First-principles data

[RPBE] hexagonal Na3Sb (P63/mmc): theoretical band gap = 0.39 eV [experimental value: band gap 1.1 eV (α)]
[HSE06 hybrid DFT] InSe, atomically thin sheet, both in-plane lattice constants changed by -1%: theoretical band gap = 2.37 eV
[DFT (PBE)] WPt2S6, atomically thin sheet: theoretical band gap = 0.00 eV
[DFT (PBEsol)] LaKO2 (P63/mmc), at 0.5 GPa: theoretical band gap = 1.22 eV
[HSE06 hybrid DFT] SrMgF4 (P4/mmm): theoretical band gap = 7.94 eV
[DFT (PBE)] ordered Hf0.5Zr0.5C (R-3m), under an applied pressure of 5 GPa: theoretical band gap = 0.00 eV
[DFT (PBE)] WSeO6 (Fm-3m): theoretical band gap = 0.64 eV
[revTPSS] cubic LaAlO3 (Pm-3m): theoretical band gap = 3.45 eV [experimental value: LaAlO3 (R-3c): band gap 5.6 eV (single crystal, optical measurement)]
[PBE0@PBE] Ta3SbO10 (Pm): theoretical band gap = 3.37 eV
[r2SCAN meta-GGA] In2Ga2AlN5 (Imm2): theoretical band gap = 0.95 eV
[DFT (PBE)] cubic perovskite SrFeO3: theoretical band gap = 0.00 eV [experimental value: SrFeO3 (Pm-3m): band gap 0.0 eV (film, ellipsometry)]
[HSE06@PBE] 1T-HfS2: theoretical band gap = 1.75 eV [experimental value: band gap 1.96 eV (indirect)]